Computed values

We ran HSE06 hybrid DFT on ordered Ba0.8Sr0.2Te (space group #166) (uniaxial [0001] strain of +2.4%) (remark: without LO-TO splitting) and found that its highest-frequency Γ mode without LO–TO splitting is 145 cm^-1.
In experiments on unstrained InSe (P-6m2), the highest zone-centre phonon is 226 cm⁻¹ (Raman scattering). We ran r²SCAN+D3(BJ) on epsilon-InSe (space group P-6m2) (+1.5% uniaxial strain along [11-20], other dimensions held) (remark: without LO-TO splitting) and found that its highest-frequency Γ mode without LO–TO splitting is 225 cm^-1.
When ordered K2Sn0.5Ge0.5SeTe (space group #6) is calculated with HISS, the calculated VBM–CBM gap is 1.46 eV.
When TiMoSi4C6 (space group #25) is calculated with MACE-MPA-0 (machine-learned potential), the G_Hill is 84.28 GPa, the VRH-averaged elastic modulus E is 219.8 GPa, the Poisson's ratio (Voigt–Reuss–Hill average) is 0.304, the polycrystalline longitudinal sound velocity is 8.607 km/s, the aggregate shear-wave velocity V_S is 4.568 km/s and the Debye temperature derived from elastic moduli is 678.4 K.
When SrAgAl2Si (space group #44) is calculated with r²SCAN+D3(BJ)-ATM, the mean atomic volume is 20.5 A^3/atom.
As measured, Ga0.75Al0.25N (alloy, amorphous) has an electron mobility of 63.1 cm²/(V s) (film, 4.6e+10 carriers per cm³, Hall mobility, undoped, pulsed laser deposited). We ran PBEsol on HSE06 bands with spin–orbit coupling on ordered Ga0.75Al0.25N (space group #156) (under biaxial strain of -2.4% in the (0001) plane) and found that its spherically averaged electron mobility μ_n (300 K) is 1181 cm²/Vs, its electron mobility at room temperature averaged over directions in the strained plane is 1138 cm²/Vs, its electron mobility perpendicular to the strained plane at room temperature is 1265 cm²/Vs, its μ_p at room temperature (isotropic average) is 46.73 cm²/Vs, its 300 K average hole mobility in the plane of the applied strain is 65.03 cm²/Vs and its 300 K hole mobility in the direction normal to the strained plane is 10.14 cm²/Vs.
We ran PET-OMat-S (machine-learned potential) on ordered Mg0.4Cd0.2Zn0.4O (space group #44) and found that its G_Hill is 37.95 GPa, its VRH-averaged elastic modulus E is 102.5 GPa, its Poisson's ratio (Voigt–Reuss–Hill average) is 0.350, its polycrystalline longitudinal sound velocity is 5.921 km/s, its aggregate shear-wave velocity V_S is 2.844 km/s and its Debye temperature derived from elastic moduli is 403.2 K.
When Sc2HfN (space group #71) (under biaxial strain of -1.2% in the (001) plane) is calculated with DFT (PBEsol) (remark: without LO-TO splitting), the highest-frequency Γ mode without LO–TO splitting is 535 cm^-1.